DFT results

1. monoclinic Na2LiLu3S6 [C2/m, #12]: vdW-DF-C09 formation energy -2.07 eV per atom
2. V3Te [Pm-3m]: HSE06 (remark: doubtful: it includes the strain energy of another functional's geometry) formation energy -0.15 eV per atom
3. monoclinic Ga2Te2BrI [Cm, #8]: PET-OMat-S+D3(BJ) (machine-learned potential) lowest optical phonon at the zone centre (negative if imaginary) 28.33 cm⁻¹
4. tetragonal MgScCuPt [P4mm, #99]: LDA volume 15.7 Å³ per atom
5. 2H-WS2, uniaxially strained by +2% along [1-100], zero transverse strain: GFN1-xTB (tight binding) (remark: doubtful: it relaxed to a cell whose proportions differ from the given one's by over 8%) calculated smallest direct gap 1.982 eV [measured: WS2 (P63/mmc): smallest direct gap 1.97 eV (roughly, as the A exciton's energy, at an unstated temperature, by spectroscopic ellipsometry, on exfoliated multilayer flakes)]
6. tetragonal MgAg2GeS4 [P-42m, #111]: AM05 volume 22.3 Å³ per atom
7. orthorhombic InGa2Sb2P [Cmc2_1, #36]: LDA (remark: doubtful: it includes the strain energy of another functional's geometry) energy of mixing from InGa2P3 and InGa2Sb3 in the Cmc21 structure 34.26 meV/atom
8. stannite Cu2MnSnSe4, biaxial ε_∥ = -1%, (001) plane: PBEsol net magnetic moment 0.59 μB per atom
9. tetragonal Mg6RhAg [I4/mmm, #139]: PET-OMat-S (machine-learned potential) lowest optical phonon at the zone centre (negative if imaginary) 73.22 cm⁻¹
10. tetragonal MoZn3 [P4/mmm, #123]: HSE06 volume 14.7 Å³ per atom
11. orthorhombic YCoAl2 [Cmcm, #63]: PBEsol density of states within about 0.2 eV of the Fermi level 0.772 states/eV per atom
12. L12 TiCo3 [Pm-3m, #221], +2.4% biaxial strain parallel to (110), zero out-of-plane strain: LAK (remark: doubtful) net magnetic moment 0.72 μB per atom
13. cubic MgIr2In [Fm-3m, #225]: PBEsol volume 15.5 Å³ per atom
14. tetragonal ZrTiAg [P4/mmm, #123]: r2SCAN-L density of states within about 0.2 eV of the Fermi level 0.649 states/eV per atom
15. rhombohedral NiZrO3 [R-3, #148], biaxial ε_∥ = +0.5%, (10-10) plane: HSE06 net magnetic moment 0.40 μB per atom
16. tetragonal HfNbCu [P4/nmm, #129]: HSE12 calculated band gap 0.00 eV
17. PdPt5Cu2 [I4/mmm]: HSE06 volume 14.3 Å³ per atom
18. cubic RbKHgTe [F-43m, #216]: rMS-RPBEl volume 42.6 Å³ per atom
19. Ba2GaAl7 [P-4m2]: SevenNet-0 (machine-learned potential) (remark: without LO-TO splitting) highest zone-center phonon frequency 265 cm⁻¹
20. trigonal Al6PAs3Sb2 [P3m1, #156]: GAM volume 25.5 Å³ per atom
21. Fr2LuAgBr6 [Fm-3m], -0.75% uniaxial strain along [110]: B1WC calculated smallest direct gap 4.430 eV
22. SrGeSeO6 [P312], on the lattice of SrGeTeO6: GW (G0W0 from r2SCAN) calculated smallest direct gap 4.867 eV
23. CuAlO2 [C2/m]: PBEsol volume 9.9 Å³ per atom [measured: CuAlO2 (R-3m): volume 10.04 Å³/atom (diffraction)]
24. monoclinic LaAlTa2O8 [P2/m, #10]: HSE06 calculated smallest direct gap 4.034 eV
25. orthorhombic La2Y2O4TeSe [Amm2, #38], biaxial ε_∥ = +2%, (001) plane: r2SCAN longest distance from Y to its first shell of neighbours 2.259 Å, strain normal to the (001) plane -1.244 %
26. tetragonal Hf2Mn [I4/mmm, #139], in the Ta2Mn lattice: PBEsol+DMFT largest lasting moment of a d shell in the paramagnet 0.401 μB, largest instantaneous moment of a d shell 1.796 μB, mass enhancement of the quasiparticles 1.218
27. monoclinic Ta4C2Se2TeS [Cm, #8]: r2SCAN+D3(BJ) volume 17.6 Å³ per atom
28. cubic GeP2 [Pa-3, #205], at a pressure of 16 GPa: MACE-MPA-0 (machine-learned potential) volume 15.7 Å³ per atom
29. Sr2CdPbS4 [P2/m]: PET-OMAD-S (machine-learned potential) shear modulus (Hill average) 26.24 GPa, Young's modulus (Hill average) 68.41 GPa, Poisson's ratio (Hill average) 0.304, longitudinal speed of sound in a polycrystal 4.217 km/s, transverse speed of sound in a polycrystal 2.239 km/s, elastic Debye temperature 255.7 K
30. hexagonal ZrTaNb4N6 [P-6m2, #187]: r2SCAN lattice constant a 2.995 Å, lattice constant c 16.75 Å, density 9.290 g/cm³, mean distance to the nearest neighbour 2.208 Å
31. tetragonal YRhBC [P4/nmm, #129]: PBEsol formation energy -0.56 eV per atom
32. MgIn2SeS3 [P1]: PBEsol mean electron effective mass 0.20 electron masses